Calculated properties

| formula | symmetry | method | remark | formation energy from the elements [eV/atom] | measured |
|---|---|---|---|---|---|
| Ga2Li2SSe3 | P3m1, No. 156 | optB88-vdW | doubtful: it includes the strain energy of another functional's geometry | -0.55 | - |
| AlInO3 | Cm, No. 8 | rSCAN | doubtful: it includes the strain energy of another functional's geometry | -2.48 | - |
| SbGa2Al3N6 | Cm, No. 8 | PBEsol | doubtful: the cells may differ in a second way, such as a distortion that only some of them made, so their differences needn't come from the stated change | -0.80 | - |
| Co2Hf | Fd-3m, No. 227 | PBEsol | - | -0.38 | formation enthalpy = -118 kJ/mol (by direct synthesis calorimetry) |
| Ti2ZrO6 | C2, No. 5 | PBEsol | - | -3.09 | - |
| Ni2CoGe6 | P-3m1, No. 164 | TPSS | doubtful: it includes the strain energy of another functional's geometry | -0.18 | - |
| Al3GaH12 | R-3m | SCAN | doubtful: it includes the strain energy of another functional's geometry | 0.02 | - |
| NbSi7C4Ge4 | P3m1 | PET-OMat-S (machine-learned potential) | doubtful: it includes the strain energy of another functional's geometry | 0.17 | - |